Computed values

Crystal  Space group  System  measured  Functional  Result
Nb4Co7Cu  P2/m  -  -  PBE  lattice constant a 4.750 Å; lattice constant b 4.793 Å; lattice constant c 6.746 Å; density 9.166 g/cm³; mean distance to the nearest neighbour 2.493 Å; β of the conventional cell 90.70 °
ordered Hg₀.₅Zn₀.₅S  Cm, No. 8  -1.5% biaxial strain in the (010) plane  -  r²SCAN  lattice constant a 14.55 Å; lattice constant b 4.031 Å; lattice constant c 9.478 Å; density 6.136 g/cm³; mean distance to the nearest neighbour 2.395 Å; shortest distance from S to its first shell of neighbours 2.329 Å
Co2Pd3Ni3Ge8  Pm  +1.6% biaxial strain in the (100) plane  -  PBE  lattice constant a 5.491 Å; lattice constant b 3.506 Å; lattice constant c 12.37 Å; density 8.325 g/cm³; mean distance to the nearest neighbour 2.414 Å; shortest distance from Co to its first shell of neighbours 2.393 Å
W₂TiGeSi₅  I4mm, No. 107  -  -  PBEsol  lattice constant a 3.206 Å; lattice constant c 24.11 Å; density 8.423 g/cm³; mean distance to the nearest neighbour 2.620 Å; shortest distance from Si to its first shell of neighbours 2.606 Å; longest distance from Si to its first shell of neighbours 2.806 Å
InSbTe₃  Immm, No. 71  at 2 GPa  -  PBE  lattice constant a 4.352 Å; lattice constant b 6.197 Å; lattice constant c 22.70 Å; density 6.721 g/cm³; mean distance to the nearest neighbour 3.051 Å; shortest distance from Te to its first shell of neighbours 2.996 Å
In2PAs  P3m1  -  -  r²SCAN  lattice constant a 4.247 Å; lattice constant c 20.81 Å; density 5.142 g/cm³; mean distance to the nearest neighbour 2.584 Å
In₅Bi₃  I4/mcm, No. 140  -  a = 8.544, c = 12.68 Å (X-ray powder diffraction)  PBE  lattice constant a 8.426 Å; density 8.428 g/cm³; mean distance to the nearest neighbour 3.266 Å; shortest distance from In to its first shell of neighbours 3.212 Å; longest distance from In to its first shell of neighbours 3.911 Å
RuNiGe2  P21  -  -  PBE  lattice constant a 4.752 Å; lattice constant b 4.827 Å; lattice constant c 4.808 Å; density 9.184 g/cm³; mean distance to the nearest neighbour 2.444 Å; β of the conventional cell 90.13 °
MgZnW₂O₈  P2, No. 3  -  -  PBEsol  lattice constant a 4.683 Å; lattice constant b 5.698 Å; lattice constant c 4.930 Å; density 7.389 g/cm³; mean distance to the nearest neighbour 1.881 Å; β of the conventional cell 90.50 °
ordered Sn₀.₃₇₅Si₀.₆₂₅  R3m, No. 160  +2% biaxial strain in the (0001) plane  -  PBE  lattice constant a 4.269 Å; lattice constant c 40.76 Å; density 3.844 g/cm³; mean distance to the nearest neighbour 2.548 Å; shortest distance from Sn to its first shell of neighbours 2.620 Å; longest distance from Sn to its first shell of neighbours 2.637 Å
β-iron monoboride  Pnma, No. 62  +1.2% biaxial strain in the (001) plane  FeB (Pnma): a = 5.505 Å (powder XRD, on the paper's own axes); unstrained FeB (Pnma): density 6.75 g/cm³  PBE  lattice constant a 5.475 Å; lattice constant b 2.982 Å; lattice constant c 3.960 Å; density 6.849 g/cm³; mean distance to the nearest neighbour 1.965 Å; shortest distance from B to its first shell of neighbours 1.802 Å
Cs₄CdNi₃F₁₂  R3̄m, No. 166  -  a = 6.21, c = 30 Å (diffraction)  r²SCAN  lattice constant a 6.204 Å; lattice constant c 29.96 Å; density 5.228 g/cm³; mean distance to the nearest neighbour 2.235 Å; shortest distance from Cd to its first shell of neighbours 2.257 Å; longest distance from Cd to its first shell of neighbours 2.257 Å